We ran HSE06@PBE on the (010) surface of GeSi2N4 (space group P21/m) (4.4 Å film) and found that its calculated Eg (direct) is 1.964 eV.
We ran revPBE on the (001) surface of cubic gold (Au) (space group Fm-3m, No. 225) (14.6 Å film) (remark: doubtful: it includes the strain energy of another functional's geometry) and found that its γ_surf is 1.0 J m-2. As measured, Au (fcc, Fm-3m) has a mean surface energy of 1.4 J/m².
We ran DFT-PBEsol on an Al atom occupying a Ge lattice site (Al_Ge) (site 1 of 3) in monoclinic ordered Si1.5Ge1.5N4 (space group Pm, No. 6) (1 in 6) and found that its a-axis length is 7.845 Å, its length of lattice vector b is 2.990 Å, its c-axis length is 7.847 Å, its mean distance between the dopant and its 4 nearest neighbours is 1.828 Å and its ΔV/V (per-atom volumes) is 0.324 %.
When pyrite-type osmium(IV) sulfide (001) (space group Pa-3, No. 205) (8.4 Å film) is calculated with DFT-r2SCAN, the ⟨dNN⟩ is 2.240 Å, the separation of the film's two opposite outermost atomic planes is 6.880 Å and the separation of the closest pair of atoms is 2.214 Å.
When trigonal Mg2AsI (space group P3m1, No. 156) is calculated with B3LYP, the calculated max. energy gap near EF is 3.037 eV and the calculated occupied-unoccupied gap is 3.037 eV.
When an atomically thin sheet of monoclinic ordered SnS1.5Se0.5 (space group Pm, No. 6) (2 layers) is calculated with PBE+D3(BJ), the VBM depth below vacuum is 6.3 eV.
When Na2SiO3 (space group Cmc21) is calculated with DFT-PBEsol, the calculated energy gap is 3.9 eV.
When orthorhombic AgTlTe (space group Pnma, No. 62) is calculated with DFT-r2SCAN, the cell volume per atom is 29 Å³/atom. When it is measured, the volume is 27.63 Å³/atom (diffraction).
When triclinic Ge2HfSiN4O2 (space group P1, No. 1) is calculated with SevenNet-l3i5 (machine-learned potential) (remark: doubtful: the cell and its end members may not have kept one structure), the E_mix (ref. GeSiN2O and GeHfN2O, both Cm) is 33.45 meV per atom.
We ran DFT-PBE on Al2AsSb (space group P1) and found that its a-axis length is 4.228 Å, its length of lattice vector b is 7.327 Å and its c-axis length is 11.18 Å.
We ran PBE+D3(BJ) on an atomically thin sheet of rhombohedral BiSbSe3 (space group R3m, No. 160) (2 layers) (remark: doubtful) and found that its VBM depth below vacuum is 5.3 eV.
We ran AM05 on rock-salt titanium mononitride (remark: doubtful: it includes the strain energy of another functional's geometry) and found that its ΔEf is -2.1 eV atom⁻¹. In the lab, it shows a formation enthalpy of -337.86 kJ/mol (298 K).
We ran PBE+D3(BJ) on an atomically thin sheet of monoclinic W3MoS6Se2 (space group Cm, No. 8) (1 layer) and found that its calculated Eg (direct) is 1.716 eV.
We ran PET-OMat-S (machine-learned potential) on the (100) surface of VTiO4 (space group Cmmm) (6.5 Å film) and found that its γ_surf is 0.2 J m-2.
When the (110) surface of NaBS2 (space group P21/c) (8.5 Å film) is calculated with DFT-PBEsol, the ⟨dNN⟩ is 1.999 Å, the separation of the film's two opposite outermost atomic planes is 6.014 Å and the separation of the closest pair of atoms is 1.656 Å.
We ran DFT-PBE on a neutral S self-interstitial (S_i) in rhombohedral lanthanum molybdenum sulfide (LaMo6S8) (space group R-3, No. 148) (30-atom cell, from the pure elements) and found that its formation energy E_f is 1.9 eV.
When a Pd atom occupying an Ag lattice site (Pd_Ag) in L12-ordered AgAu3 (1 in 8) is calculated with DFT (LDA), the mean density of states in a window of roughly ±0.4 eV centred on EF is 0.280 states/eV per atom.
We ran DFT (LDA) on orthorhombic FeNiB2 (010) (space group Pmc21, No. 26) (11.7 Å film) (remark: doubtful: it includes the strain energy of another functional's geometry) and found that its γ_surf is 3.4 J m-2.
We ran rev-vdW-DF2 on an atomically thin sheet of orthorhombic MgSn3O4 (space group Pmm2, No. 25) (2 layers) (remark: doubtful) and found that its VBM depth below vacuum is 5.0 eV.
We ran rev-vdW-DF2 on an atomically thin sheet of rhombohedral Cr2F3Cl3 (space group R3, No. 146) (2 layers) and found that its calculated energy gap is 0.7 eV.
We ran PET-OMAD-S (machine-learned potential) on monoclinic ordered W0.6Mo0.4Si2 (space group C2/m, No. 12) and found that its ΔEf is -0.5 eV atom⁻¹.
We ran DFT (LDA) on α-germanium (111) (13.3 Å film, hydrogen-capped) and found that its VBM depth below vacuum is 3.9 eV.
We ran MACE-MPA-0 (machine-learned potential) on rhombohedral La6YLuO12 (space group R-3, No. 148) and found that its single-crystal elastic constant C44 is 44.05 GPa, its ω_max(Γ) of the simulation cell is 530.0 cm-1 and its E_mix (ref. La3YO6 and La3LuO6, both R-3) is 4.886 meV per atom.
When rhombohedral ordered In0.8Ga0.2P (11-20) (space group R3m, No. 160) (4.1 Å film) is calculated with DFT-PBE, the CBM depth below vacuum is 3.6 eV.